First-principles data

triphylite (FeLiPO4) / PBE+U / largest on-site spin moment 3.760 μB; vs experimental value: ordered moment 4.09 μB (for Fe)